InGa<sub>3</sub>N<sub>2</sub>As<sub>2</sub> (Pm, monoclinic), at 8 GPa / GGA-PBE / unit-cell edge length a 6.031 Å / b 3.598 Å / cell length c 6.283 Å / calculated density 6.113 g cm⁻³ / ⟨d<sub>NN</sub>⟩ 2.082 Å / shortest As–X distance (X in the first shell) 2.335 Å
BaSrTiSnO6 (F-43m) / LDA / unit-cell edge length a 7.947 Å / calculated density 6.452 g cm⁻³ / ⟨d<sub>NN</sub>⟩ 2.122 Å / shortest Ba–X distance (X in the first shell) 2.810 Å / maximum distance from Ba to its first-shell neighbors 2.810 Å
GaB7N8 (Imm2), at 0.5 GPa / r2SCAN+D3(BJ) / unit-cell edge length a 2.576 Å / b 26.24 Å / cell length c 4.544 Å / calculated density 2.784 g cm⁻³ / ⟨d<sub>NN</sub>⟩ 1.476 Å / shortest Ga–X distance (X in the first shell) 1.644 Å
CdHgS2 (P3m1) / GGA-PBEsol / unit-cell edge length a 4.150 Å / cell length c 6.750 Å / calculated density 6.220 g cm⁻³ / ⟨d<sub>NN</sub>⟩ 2.534 Å
Mn<sub>3</sub>Al (I4/mmm, tetragonal) / GGA-PBEsol / unit-cell edge length a 3.752 Å / cell length c 6.799 Å / calculated density 6.655 g cm⁻³ / ⟨d<sub>NN</sub>⟩ 2.532 Å / shortest Al–X distance (X in the first shell) 2.532 Å / maximum distance from Al to its first-shell neighbors 2.653 Å
Ag<sub>3</sub>AuCu<sub>2</sub>Sn<sub>2</sub> (Pm, monoclinic), +1.5% equibiaxial strain in (010) / GGA-PBEsol / unit-cell edge length a 5.932 Å / b 4.452 Å / cell length c 5.957 Å / calculated density 10.71 g cm⁻³ / ⟨d<sub>NN</sub>⟩ 2.751 Å / shortest Ag–X distance (X in the first shell) 2.693 Å
C (Ia-3) / r²SCAN / unit-cell edge length a 4.472 Å / calculated density 3.567 g cm⁻³ / ⟨d<sub>NN</sub>⟩ 1.450 Å / shortest C–X distance (X in the first shell) 1.450 Å / maximum distance from C to its first-shell neighbors 1.630 Å [measured: C (hexagonal (graphite), P63/mmc): density 2.25 g/cm³]
HfSnO<sub>4</sub> (Cmmm, orthorhombic) / GGA-PBE / unit-cell edge length a 6.847 Å / b 6.897 Å / cell length c 3.223 Å / calculated density 7.882 g cm⁻³ / ⟨d<sub>NN</sub>⟩ 2.093 Å / shortest Sn–X distance (X in the first shell) 2.099 Å
Cs<sub>2</sub>NaAuCl<sub>6</sub> (I4/mmm, tetragonal), +2.4% equibiaxial strain in (110) / GGA-PBE / unit-cell edge length a 7.465 Å / cell length c 12.20 Å / calculated density 3.413 g cm⁻³ / ⟨d<sub>NN</sub>⟩ 2.706 Å / shortest Cl–X distance (X in the first shell) 2.331 Å / maximum distance from Cl to its first-shell neighbors 2.626 Å
Cd<sub>2</sub>SeS (P-4m2, tetragonal) / GGA-PBEsol / unit-cell edge length a 4.215 Å / cell length c 5.959 Å / calculated density 5.268 g cm⁻³ / ⟨d<sub>NN</sub>⟩ 2.561 Å
Mn<sub>5</sub>O<sub>8</sub> (C2/m, monoclinic) / GGA-PBEsol (remark: doubtful: this method may have relaxed the cell to another structure than the given one) / unit-cell edge length a 9.566 Å / b 5.658 Å / cell length c 4.857 Å / calculated density 5.152 g cm⁻³ / ⟨d<sub>NN</sub>⟩ 1.886 Å / conventional-cell β 99.14 ° [measured: a = 10.372, b = 5.733, c = 4.86 Å (298 K, neutron powder diffraction, on the paper's own axes), density 4.85 g/cm³ (monoclinic, 293 K)]
W<sub>4</sub>MoC<sub>5</sub> (Cm, monoclinic), at 10 GPa / r²SCAN / unit-cell edge length a 7.539 Å / b 2.891 Å / cell length c 9.824 Å / calculated density 14.52 g cm⁻³ / ⟨d<sub>NN</sub>⟩ 2.181 Å / shortest C–X distance (X in the first shell) 2.177 Å